Computed values

Crystal; Space group; Method; Mean atomic volume of the structure optimised with a machine-learned potential and not with DFT [Å³ per atom]; MLIP formation energy (MLIP-relaxed structure, no DFT relaxation) [eV atom⁻¹]; ML-potential decomposition energy (negative if stable, structure relaxed by the potential and not by DFT) [meV atom⁻¹]; observed
trigonal BaCoTeO6; P312, no. 149; a learned potential, on a structure that the potential relaxed and DFT didn't; 14.16; -1.707; 20; -
monoclinic RbMnO2; P2_1/c, no. 14; a learned potential, on a structure that the potential relaxed and DFT didn't; 13.43; -1.820; 126; -
trigonal SrBe2MoN4; P31c, no. 159; a learned potential, on a structure that the potential relaxed and DFT didn't; 13.09; -0.841; 82; -
LiCoNiGe; F-43m; a learned potential, on a structure that the potential relaxed and DFT didn't; 10.95; -0.310; -3; -
orthorhombic CaMn2B4C2; Imm2, no. 44; a learned potential, on a structure that the potential relaxed and DFT didn't; 8.52; -0.176; 246; -
rhombohedral Li3RhO3; R-3m, no. 166; a learned potential, on a structure that the potential relaxed and DFT didn't; 8.93; -1.615; 114; -
MgH8SO8; P1; a learned potential, on a structure that the potential relaxed and DFT didn't; 8.77; -1.502; 18; "MgH8SO8 (P21/c): volume = 8.84 Å³/atom (diffraction); MgH8SO8 (starkeyite, P21/c): formation enthalpy = -2496.6 kJ/mol, or -1.4375 eV/atom (298 K)"
hexagonal Fe4Co3; P6/mmm, no. 191; a learned potential, on a structure that the potential relaxed and DFT didn't; 11.72; 0.052; 153; -
Na2TiN2; P-3m1; a learned potential, on a structure that the potential relaxed and DFT didn't; 14.83; -0.584; 179; -
monoclinic SrY2TiO6; Pc, no. 7; a learned potential, on a structure that the potential relaxed and DFT didn't; 12.86; -3.648; 83; -
trigonal K4Fe2Te3O12; P-3m1, no. 164; a learned potential, on a structure that the potential relaxed and DFT didn't; 14.11; -1.533; 92; -
BiAlSe3; R3c; a learned potential, on a structure that the potential relaxed and DFT didn't; 24.35; -0.567; 123; -
Y4Si4As; Pmmm; a learned potential, on a structure that the potential relaxed and DFT didn't; 21.17; -0.952; 61; -
tetragonal Ti3Ga2; P4/m, no. 83; a learned potential, on a structure that the potential relaxed and DFT didn't; 15.96; -0.404; 41; -
tetragonal MnRuAs; P4/nmm, no. 129; a learned potential, on a structure that the potential relaxed and DFT didn't; 15.89; -0.302; 54; MnRuAs (P-62m): volume = 14.76 Å³/atom (diffraction)
LiTiVO5; Cmc21; a learned potential, on a structure that the potential relaxed and DFT didn't; 12.73; -2.670; 82; -
Mg2SnVO6; P1; a learned potential, on a structure that the potential relaxed and DFT didn't; 10.52; -2.577; 40; -
orthorhombic CoTa2O6; Pbca, no. 61; a learned potential, on a structure that the potential relaxed and DFT didn't; 11.74; -2.714; 22; CoTa2O6 (P42/mnm): volume = 11.43 Å³/atom (diffraction)
rhombohedral KFeO2; R-3m, no. 166; a learned potential, on a structure that the potential relaxed and DFT didn't; 12.25; -1.713; 103; KFeO2 (Pbca): volume = 15.55 Å³/atom (diffraction), formation enthalpy = -691 kJ/mol, or -1.79 eV/atom (298 K, thermochemical tables)
monoclinic Li2SrVN3; C2/m, no. 12; a learned potential, on a structure that the potential relaxed and DFT didn't; 13.62; -0.889; 110; -
orthorhombic NiBeSi; Pnma, no. 62; a learned potential, on a structure that the potential relaxed and DFT didn't; 10.17; -0.280; 101; -
triclinic Li3BO3; P-1, no. 2; a learned potential, on a structure that the potential relaxed and DFT didn't; 8.84; -2.485; 54; Li3BO3 (P21/c): volume = 8.74 Å³/atom (diffraction)
Li4GeO4; C2; a learned potential, on a structure that the potential relaxed and DFT didn't; 9.54; -2.234; 49; Li4GeO4 (Cmcm): volume = 9.60 Å³/atom (diffraction)
cubic NaFe4GeO8; F-43m, no. 216; a learned potential, on a structure that the potential relaxed and DFT didn't; 10.88; -1.692; 140; -